DFT results

Q: What does PET-OMAD-S (machine-learned potential) give for rhombohedral ZnHgSeTe (space group R3m, #160)?
A: The cell volume per atom is 28 A^3/atom.

Q: What does DFT (PBE) give for rhombohedral Y2C (yttrium hypocarbide) (space group R-3m, #166) (+3% biaxial strain in the (0001) plane)?
A: The cell volume per atom is 24 A^3/atom.
Experiment gives unstrained Y2C (R-3m) a volume of 22.71 Å³/atom (diffraction).

Task: estimate the PET-OMAD-S (machine-learned potential) result for cubic Ca3La (space group Pm-3m, #221).
Answer: cell volume per atom 39 A^3/atom

Q: What does DFT (PBEsol) give for tetragonal NbIr (space group P4/mmm, #123)?
A: The cell volume per atom is 16 A^3/atom.
In the lab, NbIr (P4/mmm) shows a volume of 15.67 Å³/atom (diffraction).

Task: estimate the revPBE+D3(BJ) result for trigonal BaAlSiH (space group P3m1, #156) (-2.4% uniaxial strain along [0001]).
Answer: cell volume per atom 20 A^3/atom

Task: estimate the r2SCAN meta-GGA result for hexagonal ReC2 (space group P6_3/mmc, #194).
Answer: cell volume per atom 10 A^3/atom

Q: What does AM05 give for zinc blende ZnS (+0.5% uniaxial strain along [111])?
A: The cell volume per atom is 19 A^3/atom.
Measurements on unstrained ZnS (F-43m) find a volume of 19.09 Å³/atom (diffraction).

Q: What does r2SCAN meta-GGA give for tetragonal diplatinum silicide?
A: The cell volume per atom is 15 A^3/atom.
When it is measured, the volume is 15.49 Å³/atom (diffraction).

Task: estimate the PET-OMAD-S (machine-learned potential) result for cubic Ti (titanium) (space group Fm-3m, #225).
Answer: cell volume per atom 17 A^3/atom
Measurements on Ti (P63/mmc) find a volume of 17.64 Å³/atom (diffraction).

Task: estimate the DFT (PBEsol) result for body-centered cubic elemental sodium (-1% biaxial strain in the (110) plane) (remark: doubtful).
Answer: cell volume per atom 36 A^3/atom
Measurements on unstrained Na (Im-3m) find a volume of 39.49 Å³/atom (293 K, diffraction).

Task: estimate the DFT (PBEsol) result for antifluorite Li2S (space group Fm-3m).
Answer: cell volume per atom 15 A^3/atom
As measured, it has a volume of 15.62 Å³/atom (diffraction).

Q: What does GFN1-xTB (tight binding) give for trigonal In2GaN3 (space group P-3m1, #164)?
A: The cell volume per atom is 13 A^3/atom.